NaHF2 (R-3m): theory against experiment

### Highest zone-center phonon (calculated without LO-TO splitting)
| source | value | notes |
|---|---|---|
| DFT (r2SCAN) | 1426 cm⁻¹ | calculated |
| DFT (PBE) | 1475 cm⁻¹ | calculated |
| MACE-MPA-0 (machine-learned potential) | 1560 cm⁻¹ | calculated |
| DFT (LDA) | 1822 cm⁻¹ | calculated |
| optB86b-vdW | 1579 cm⁻¹ | calculated |
| PBE+D4 | 1583 cm⁻¹ | calculated |
| DFT (PBEsol) | 1710 cm⁻¹ | calculated |
| PET-OMAD-S (machine-learned potential) | 1715 cm⁻¹ | calculated |
| experiment | 1500 cm⁻¹ | A2u, HF2 asymmetric stretch, broad band, vibrational and neutron spectroscopy |

### Density
| source | value | notes |
|---|---|---|
| DFT (PBE) | 2.058 g/cm³ | calculated |
| DFT (r2SCAN) | 2.216 g/cm³ | calculated |
| DFT (PBEsol) | 2.16 g/cm³ | calculated |
| r2SCAN+rVV10 | 2.26 g/cm³ | calculated |
| hybrid DFT (HSE06) | 2.14 g/cm³ | calculated |
| experiment | 2.14 g/cm³ | - |

### Formation energy
| source | value | notes |
|---|---|---|
| r2SCAN+D4 | -2.424 eV/atom | calculated |
| DFT (PBE) | -2.254 eV/atom | calculated |
| PET-MAD-S 1.6 (machine-learned potential) | -2.396 eV/atom | calculated |
| DFT (PBEsol) | -2.294 eV/atom | calculated |
| SevenNet-l3i5 (machine-learned potential) | -2.285 eV/atom | calculated |
| hybrid DFT (HSE06) | -2.342 eV/atom | calculated |
| DFT (LDA) | -2.442 eV/atom | calculated |
| DFT (r2SCAN) | -2.387 eV/atom | calculated |
| SevenNet-0 (machine-learned potential) | -2.25 eV/atom | calculated |
| N12 | -2.299 eV/atom | calculated |
| PBE+D4 | -2.291 eV/atom | calculated |
| PBEsol+D3(BJ) | -2.305 eV/atom | calculated |
| PET-MAD-S 1.6+D3(BJ) (machine-learned potential) | -2.42 eV/atom | calculated |
| r2SCAN+rVV10 | -2.411 eV/atom | calculated |
| experiment | -920.27 kJ/mol, or -2.3845 eV/atom | formation enthalpy, 298 K |
| experiment | -216.6 kcal/mol, or -2.348 eV/atom | formation enthalpy, 298 K |
| experiment | -920.5 kJ/mol, or -2.385 eV/atom | formation enthalpy, 298.15 K, evaluated thermochemical table |
| experiment | -906 kJ/mol, or -2.35 eV/atom | formation enthalpy, 298 K |